DFT results

r2SCAN+D3(BJ) gives C38H22 (space group P21/c, No. 14) (at 0.5 GPa) a lattice constant a of 11.43 Å, a lattice constant b of 5.794 Å, a lattice constant c of 17.94 Å, a density of 1.353 g/cm³, a mean distance to the nearest neighbour of 1.156 Å and a shortest distance from C to its first shell of neighbours of 1.079 Å. Measurements on C38H22 (P21/c) find a = 11.787, b = 5.957, c = 18.334 Å (single crystal, 173 K, single-crystal X-ray diffraction, on the paper's own axes).
r2SCAN gives LaCoSn6 (space group P4/mmm, No. 123) (at 0.5 GPa) a lattice constant a of 4.449 Å, a lattice constant c of 10.54 Å, a density of 7.240 g/cm³, a mean distance to the nearest neighbour of 2.869 Å, a shortest distance from Sn to its first shell of neighbours of 2.702 Å and a longest distance from Sn to its first shell of neighbours of 3.481 Å.